Calculated properties

Within rev-vdW-DF2, SbAs5S3Se6 (Cm) is found to have an average volume per atom of 23.0 Å³/atom.

Within SCAN, Ba2ZrSnO6 (P4/mmm, tetragonal) is found to have an average volume per atom of 14.5 Å³/atom.

Ti4FeCu3 (P4/mmm) was studied in PBEsol, where its second-order elastic constant C13 equals 146.4 GPa, its second-order elastic constant C33 equals 173.3 GPa, its second-order elastic constant C44 equals 59.28 GPa, its largest atomic spin magnetic moment equals 0.500 Bohr magnetons, its Poisson's ratio from the Hill-averaged bulk and shear moduli equals 0.386 and its polycrystalline P-wave velocity equals 5.555 km s⁻¹.

Mg5S3Se2 (Cm, monoclinic) was studied in SevenNet-0 (machine-learned potential) (remark: without LO-TO splitting), where its highest phonon wavenumber at q = 0 (without LO–TO splitting) equals 323 cm⁻¹.

Within PBEsol, ZrNi2Zn3 (P6/mmm) is found to have an enthalpy of formation of -0.36 eV atom⁻¹.

BaMn2NP (Cmcm) was studied in MACE-MPA-0 (machine-learned potential) (remark: not the ground state), where its Hill-averaged shear modulus GH equals 50.30 GPa, its Young's modulus (Voigt–Reuss–Hill average) equals 115.8 GPa, its Poisson's ratio from the Hill-averaged bulk and shear moduli equals 0.152, its polycrystalline P-wave velocity equals 4.478 km s⁻¹, its vt (polycrystal) equals 2.870 km s⁻¹ and its Debye temperature (elastic) equals 373.3 K.

ZnGeO3 (R32) was studied in SevenNet-l3i5 (machine-learned potential), where its average volume per atom equals 10.2 Å³/atom.

Within rVV10, C10H10I4N2Zn (P21/c, monoclinic) is found to have an average volume per atom of 15.8 Å³/atom.

KFeSe2 (C2/c, monoclinic) was studied in PBEsol, where its largest atomic spin magnetic moment equals 2.692 Bohr magnetons. When KFeSe2 (C2/c) is measured, the ordered moment is 3 μB (powder, for Fe, neutron diffraction).

Within LDA, Ba3OS2 (P-3m1, trigonal) (P3m1-ordered, unlike-pair fraction 33%) (remark: doubtful: it includes the strain energy of another functional's geometry) is found to have a relative energy vs. the P-3m1 ordering with 33% heteroatomic pairs of 0.008 meV per atom.

Ca3Cu2Cd2P4 (P-3m1, trigonal) was studied in PET-OMAD-S (machine-learned potential), where its average volume per atom equals 19.4 Å³/atom.

Ca4P2ClI (R-3m, rhombohedral) was studied in HSE06, where its calculated minimum direct energy gap equals 2.768 eV.

Within PET-MAD-S 1.6 (machine-learned potential), In2Pd6B (Fm-3m) is found to have an average volume per atom of 15.1 Å³/atom.

Within HSE06, LaCdPS (R-3m, rhombohedral) is found to have a calculated band gap Eg of 1.34 eV.

Within LDA, Zn2GeSiN4 (I-42m, tetragonal) is found to have a conduction-band effective mass of 0.26 mₑ.

Mn2Fe2CoNi3 (Fmmm, orthorhombic) was studied in PET-OMat-S (machine-learned potential) (remark: doubtful: the cells may differ in a second way, such as a distortion that only some of them made, so their differences needn't come from the stated change), where its average volume per atom equals 10.9 Å³/atom.

Y4SbTe3S (Cm) was studied in PBEsol, where its calculated band gap Eg equals 0.00 eV.

Hf6CoGa2 (P-62m, hexagonal) was studied in PBEsol, where its electronic DOS in a window of about ±0.2 eV centered on the Fermi energy equals 1.087 states/eV per atom.

Within r2SCAN, IrGa2O6 (Pnnm, orthorhombic) (uniaxial strain ε = +2% along [100]) is found to have an average volume per atom of 10.9 Å³/atom.

Within vdW-DF3-opt1, PtAgF6 (R-3, rhombohedral) (external pressure of 4 GPa) (remark: doubtful: a missing or small moment may come from starting with too little spin, or none) is found to have an electronic DOS in a window of about ±0.2 eV centered on the Fermi energy of 0.918 states/eV per atom.

Within PBEsol, Ta4RhCu3Al4 (Amm2, orthorhombic) (external pressure of 10 GPa) is found to have an electronic DOS in a window of about ±0.4 eV centered on the Fermi energy of 0.621 states/eV per atom.

Within HSE12, Al2Ga3N3As2 (C2) (-3% biaxial strain in the (001) plane) is found to have a calculated band gap Eg of 1.78 eV.

V5Mo4 (P-3m1, trigonal) was studied in r2SCAN, where its ρ equals 8.306 g cm⁻³, its mean nearest-neighbour (NN) spacing equals 2.616 Å, its cell parameter a equals 4.315 Å, its cell parameter along the c axis equals 7.917 Å and its average distance from the V site to the atoms in its nearest-neighbour shell equals 2.794 Å.

Ta3W2CN4 (P3m1, trigonal) was studied in PET-OMat-S (machine-learned potential), where its enthalpy of formation equals -0.76 eV atom⁻¹.

plutonium(III) oxysulfide (P-3m1, trigonal) (+2.4% strain along [0001], no Poisson relaxation) was studied in WC, where its largest atomic spin magnetic moment equals 4.594 Bohr magnetons.

WPt4 (I4/m, tetragonal) was studied in r2SCAN, where its cell parameter a equals 6.253 Å, its cell parameter along the c axis equals 3.907 Å, its ρ equals 20.96 g cm⁻³ and its mean nearest-neighbour (NN) spacing equals 2.743 Å.

La2Ni17 (R-3m, rhombohedral) was studied in LDA, where its electronic DOS in a window of about ±0.4 eV centered on the Fermi energy equals 1.554 states/eV per atom, its DOS spin polarization near EF equals -34.25 % and its largest atomic spin magnetic moment equals 0.436 Bohr magnetons.

C6H14N2 (P21/c) (+1.5% biaxial strain in the (001) plane) was studied in r2SCAN+D3(BJ), where its conduction-band effective mass equals 1.34 mₑ.

Ti4N3O (Cmmm) was studied in BLYP, where its calculated band gap Eg equals 0.00 eV.

Within PBEsol+DMFT, Zn2CrAl3O8 (R-3m, rhombohedral) is found to have a largest long-lived d-shell local moment in the paramagnetic state of 2.948 Bohr magnetons and a maximum instantaneous local moment of a d shell of 3.080 Bohr magnetons.

Within PET-OMAD-S (machine-learned potential), Hf2In2C (R-3m) is found to have a bulk elastic modulus of 103 GPa.

Within HSE06, La4SnTeSe2 (I4/mmm) (remark: doubtful: it includes the strain energy of another functional's geometry) is found to have an enthalpy of formation of -1.80 eV atom⁻¹.